Compound	Space group	experimental value	Method	Volume [Å³/atom]
Ti13S24	P-1	-	DFT-r2SCAN	19.3
Ti2Mn2Ir2AlSi	P-4m2	-	DFT-r2SCAN	13.2
Y4TiIr5	P4/mmm	-	DFT-r2SCAN	18.8
KAgSe2	C2/c	-	r2SCAN+rVV10	26.5
FrAlCr2O8	P-3m1	-	r2SCAN+U	17.1
Sc2IrGe2	P4/mbm	-	DFT-r2SCAN	17.3
RbBiCr4O14	P2_1/c	volume = 15.68 Å³/atom (diffraction)	DFT-r2SCAN	15.7
LiMnC	Fddd	-	DFT-r2SCAN	10.1
Sr2LaMoO6	C2/m	-	r2SCAN+U	15.0
Cs2La2US6	C2/m	-	r2SCAN+rVV10	34.0
Rb2AuAsS4	P2_1/m	-	r2SCAN+rVV10	28.1
Np(PO4)F	C2/m	-	DFT-r2SCAN	14.0